Computed values

Crystal	Space group	Theory	Remark	Result	experimental value
orthorhombic TaNbP2	Imm2, orthorhombic	PBEsol	-	VRH shear modulus G 119.8 GPa; VRH Young's modulus 302.2 GPa; VRH Poisson's ratio 0.262; isotropic aggregate VP 6.423 km/s; speed of sound (shear waves, polycrystal) 3.650 km/s; Debye temperature from elastic constants 484.5 K	-
trigonal Te	P3121	LDA	doubtful	VRH shear modulus G 27.47 GPa; VRH Young's modulus 68.41 GPa; single-crystal elastic constant C11 68.76 GPa; single-crystal elastic constant C12 16.53 GPa; single-crystal elastic constant C13 39.86 GPa; single-crystal elastic constant C33 92.44 GPa	shear modulus = 16.7 GPa (A8), Young's modulus = 43 GPa (trigonal), C11 = 32.7 GPa (single crystal, 295 K, sound velocity), C12 = 8.45 GPa (single crystal), C13 = 25 GPa (trigonal, adiabatic), C33 = 70 GPa (trigonal, single crystal)
monoclinic WZr3Si2Ge2	Pm, monoclinic	SevenNet-0 (machine-learned potential)	-	VRH shear modulus G 36.14 GPa; VRH Young's modulus 100.6 GPa; VRH Poisson's ratio 0.392; isotropic aggregate VP 5.095 km/s; speed of sound (shear waves, polycrystal) 2.146 km/s; Debye temperature from elastic constants 278.6 K	-
rhombohedral Nb2CB	R-3m, rhombohedral	SevenNet-l3i5 (machine-learned potential)	-	VRH shear modulus G 157.8 GPa; VRH Young's modulus 400.4 GPa; single-crystal elastic constant C11 474.4 GPa; single-crystal elastic constant C12 175.6 GPa; single-crystal elastic constant C13 217.8 GPa; single-crystal elastic constant C33 427.8 GPa	-
monoclinic Mg4ZrTiO8	C2/m, monoclinic	rigid-ion Morse (force field)	-	VRH shear modulus G 63.44 GPa; VRH Young's modulus 166.2 GPa; VRH Poisson's ratio 0.310; isotropic aggregate VP 7.837 km/s; speed of sound (shear waves, polycrystal) 4.113 km/s; Debye temperature from elastic constants 606.3 K	-
rock-salt MgSe	Fm-3m	PET-OMat-S (machine-learned potential)	-	VRH shear modulus G 42.01 GPa; VRH Young's modulus 103.1 GPa; single-crystal elastic constant C11 118.0 GPa; single-crystal elastic constant C12 35.46 GPa; single-crystal elastic constant C44 42.51 GPa; VRH Poisson's ratio 0.227	-
cubic germanium monotelluride	-	PBEsol	-	VRH shear modulus G 47.03 GPa; VRH Young's modulus 110.8 GPa; single-crystal elastic constant C11 178.4 GPa; single-crystal elastic constant C12 -3.12 GPa; single-crystal elastic constant C44 29.29 GPa	GeTe (R3m): shear modulus = 23.4 GPa (ultrasonic pulse-echo time of flight); GeTe (rhombohedral, R3m): Young's modulus = 58.5 GPa (ceramic, 300 K, derived from ultrasonic sound velocities)
Zn2STe	P3m1	PBEsol	-	VRH shear modulus G 26.88 GPa; VRH Young's modulus 70.15 GPa; single-crystal elastic constant C11 97.00 GPa; single-crystal elastic constant C12 42.88 GPa; single-crystal elastic constant C13 34.80 GPa	-